First-principles data

According to r2SCAN meta-GGA, Ba2Ca2Mg3Cd (space group Cmm2) (2 + 2 superlattice) has a formation energy of -0.1 eV per atom.

At the SG4 level, MgGeAs2 (space group I-42d) shows a formation energy of -0.2 eV per atom.

According to DFT-LDA, orthorhombic Mn₃Fe₃Ge₂ (manganese iron germanide) (space group Pmmm) ((1,1) superlattice) (remark: doubtful: it includes the strain energy of another functional's geometry) has a formation energy of -0.1 eV per atom.

According to r2SCAN meta-GGA, MoWIr2Co4 (space group Amm2) (1 + 1 superlattice) has a formation energy of -0.1 eV per atom.

According to rev-vdW-DF2, monoclinic ZrTiSeTe₃ (space group Pm) has a formation energy of -0.9 eV per atom.

According to HSE06 hybrid DFT, monoclinic Au₂MnRhS₄ (gold manganese rhodium sulfide) (space group P2/c) ((2,2) superlattice) (remark: doubtful: the cell isn't fully relaxed) has a formation energy of -0.5 eV per atom.

According to SevenNet-0 (machine-learned potential), tetragonal MgZnSn₂Sb₄ (magnesium zinc tin antimonide) (space group I4̄) ((3,3) superlattice) has a formation energy of -0.1 eV per atom.

In experiments on PtCu3 (Pm-3m), the formation enthalpy is -43.19 kJ/mol, or -0.1119 eV/atom (powder, direct synthesis calorimetry). According to MACE-MPA-0 (machine-learned potential), L12 PtCu₃ has a formation energy of -0.1 eV per atom.

At the GGA-PBEsol level, orthorhombic Ta-Ti-W-Ir compound Ta₃Ti₃WIr₅ (space group Cmmm) ((2,2) superlattice) shows a formation energy of -0.6 eV per atom.

According to vdW-DF2, tetragonal Mn-Pt-Ni compound MnPt₄Ni₃ (space group I4/mmm) (remark: doubtful: it includes the strain energy of another functional's geometry) has a formation energy of 0.0 eV per atom.

According to r2SCAN+D3(BJ), a sheet of NbS₂H has a formation energy of -1.0 eV per atom.

According to GGA-PBEsol, orthorhombic Co-Pt compound Co₃Pt (space group Pmmn) has a formation energy of -0.1 eV per atom.